{"compound": "alpha-KrF2", "space_group": "I4/mmm", "system": "at 4 GPa", "method": "r2SCAN+D3(BJ)", "remark": "without LO-TO splitting", "highest phonon wavenumber at q = 0 (without LO–TO splitting) [cm⁻¹]": 500}
{"compound": "Li₃MgO", "space_group": "Pm3̄m, #221", "method": "HSE", "remark": "without LO-TO splitting", "highest phonon wavenumber at q = 0 (without LO–TO splitting) [cm⁻¹]": 419}
{"compound": "HfO₄Si", "space_group": "Pmmm, #47", "method": "GGA-PBEsol", "remark": "without LO-TO splitting", "highest phonon wavenumber at q = 0 (without LO–TO splitting) [cm⁻¹]": 952, "expt.": "HfO4Si (I41/amd): highest zone-centre phonon = 1022 cm⁻¹ (powder, Raman spectroscopy)"}
{"compound": "Ge₄Sc₂Y", "space_group": "Immm, #71", "method": "PET-OMat-S (machine-learned potential)", "remark": "without LO-TO splitting", "highest phonon wavenumber at q = 0 (without LO–TO splitting) [cm⁻¹]": 251}
{"compound": "C10H4Br2N4S4", "space_group": "P21/c", "system": "at 2 GPa", "method": "HSE06+D3(BJ)", "remark": "without LO-TO splitting", "highest phonon wavenumber at q = 0 (without LO–TO splitting) [cm⁻¹]": 3275}
{"compound": "C₁₀H₄N₂S₂", "space_group": "P1̄, #2", "method": "rVV10", "remark": "without LO-TO splitting", "highest phonon wavenumber at q = 0 (without LO–TO splitting) [cm⁻¹]": 3134}
{"compound": "CdCl₆CsIr", "space_group": "P312, #149", "method": "vdW-DF-cx", "remark": "without LO-TO splitting", "highest phonon wavenumber at q = 0 (without LO–TO splitting) [cm⁻¹]": 324}
{"compound": "LaP₂Pt₂Sr", "space_group": "P3̄m1, #164", "method": "GGA-PBEsol", "remark": "without LO-TO splitting", "highest phonon wavenumber at q = 0 (without LO–TO splitting) [cm⁻¹]": 313}
{"compound": "CrN₆Nb₅", "space_group": "C2/m, #12", "method": "SevenNet-0 (machine-learned potential)", "remark": "not the ground state; without LO-TO splitting", "highest phonon wavenumber at q = 0 (without LO–TO splitting) [cm⁻¹]": 497}
{"compound": "In₂Ir₂MgNb₃Ni", "space_group": "Amm2, #38", "method": "SevenNet-0 (machine-learned potential)", "remark": "without LO-TO splitting", "highest phonon wavenumber at q = 0 (without LO–TO splitting) [cm⁻¹]": 300}
{"compound": "Zr3CP", "space_group": "Cmcm", "method": "PET-OMAD-S (machine-learned potential)", "remark": "without LO-TO splitting", "highest phonon wavenumber at q = 0 (without LO–TO splitting) [cm⁻¹]": 601}
{"compound": "Sr2AuAl", "space_group": "Amm2", "method": "GGA-PBEsol", "remark": "without LO-TO splitting", "highest phonon wavenumber at q = 0 (without LO–TO splitting) [cm⁻¹]": 271}
{"compound": "SiHBr3", "space_group": "P63", "method": "PET-OMAD-S+D3(BJ) (machine-learned potential)", "remark": "doubtful: it relaxed to a cell whose proportions differ from the given one's by over 8%; without LO-TO splitting", "highest phonon wavenumber at q = 0 (without LO–TO splitting) [cm⁻¹]": 2227}
{"compound": "K5AuBi2", "space_group": "R-3m", "method": "MACE-MPA-0 (machine-learned potential)", "remark": "without LO-TO splitting", "highest phonon wavenumber at q = 0 (without LO–TO splitting) [cm⁻¹]": 139}
{"compound": "NbCo7", "space_group": "Fm-3m", "method": "PET-OMat-S (machine-learned potential)", "remark": "without LO-TO splitting", "highest phonon wavenumber at q = 0 (without LO–TO splitting) [cm⁻¹]": 268}
{"compound": "Mg4PbSiO8", "space_group": "P3m1", "method": "MACE-MPA-0+D3(BJ) (machine-learned potential)", "remark": "without LO-TO splitting", "highest phonon wavenumber at q = 0 (without LO–TO splitting) [cm⁻¹]": 867}
{"compound": "AgCu₃In₂Ni₂", "space_group": "R3m, #160", "method": "SevenNet-0 (machine-learned potential)", "remark": "without LO-TO splitting", "highest phonon wavenumber at q = 0 (without LO–TO splitting) [cm⁻¹]": 189}
{"compound": "Bi₂MgO₆", "space_group": "P4̄2₁m, #113", "method": "MACE-MPA-0 (machine-learned potential)", "remark": "without LO-TO splitting", "highest phonon wavenumber at q = 0 (without LO–TO splitting) [cm⁻¹]": 586}
{"compound": "BaBiMn₂P", "space_group": "I4mm, #107", "method": "MACE-MPA-0 (machine-learned potential)", "remark": "not the ground state; without LO-TO splitting", "highest phonon wavenumber at q = 0 (without LO–TO splitting) [cm⁻¹]": 309}
{"compound": "CrZn₃", "space_group": "I4/mmm, #139", "method": "GGA-PBEsol", "remark": "without LO-TO splitting", "highest phonon wavenumber at q = 0 (without LO–TO splitting) [cm⁻¹]": 243}
{"compound": "AlBGa₄P₆", "space_group": "P3m1, #156", "method": "PET-OMat-S (machine-learned potential)", "remark": "without LO-TO splitting", "highest phonon wavenumber at q = 0 (without LO–TO splitting) [cm⁻¹]": 708}
{"compound": "Co₃Cu₂", "space_group": "R3̄m, #166", "method": "EAM (force field)", "remark": "without LO-TO splitting", "highest phonon wavenumber at q = 0 (without LO–TO splitting) [cm⁻¹]": 297}
{"compound": "Co₄FeNi", "space_group": "P6/mmm, #191", "method": "GGA-PBEsol", "remark": "without LO-TO splitting", "highest phonon wavenumber at q = 0 (without LO–TO splitting) [cm⁻¹]": 312}
{"compound": "C₁₆H₁₂N₂O₈PtS₄", "space_group": "P1̄, #2", "system": "under 8 GPa", "method": "rVV10", "remark": "without LO-TO splitting", "highest phonon wavenumber at q = 0 (without LO–TO splitting) [cm⁻¹]": 3213}